DFT results

## hexagonal Ga2TeSe in P6_3mc, No. 186, -1.6% biaxial strain in the (0001) plane
HSE06@PBE results
computed energy band gap: 1.30 eV
observed: GaTe0.5Se0.5 (alloy, monoclinic, C2/m): band gap = 1.8 eV (nanostructure, photoluminescence)

## trigonal Ni2Rh7 in P-31m, No. 162
HSE06 hybrid DFT results
computed energy band gap: 0.00 eV

## rhombohedral KNCO in R3m, No. 160
DD-RSH-CAM results
computed energy band gap: 8.99 eV

## tetragonal Ga2Au2Sr in P4/nmm, No. 129
N12 results
computed energy band gap: 0.00 eV